Benchmark for double perovskite Ba2YMoO6

### Lattice constant a
| source | value | notes |
|---|---|---|
| r2SCAN | 8.391 Å | calculated |
| measured | 8.392 Å | 297.8 K, neutron powder diffraction |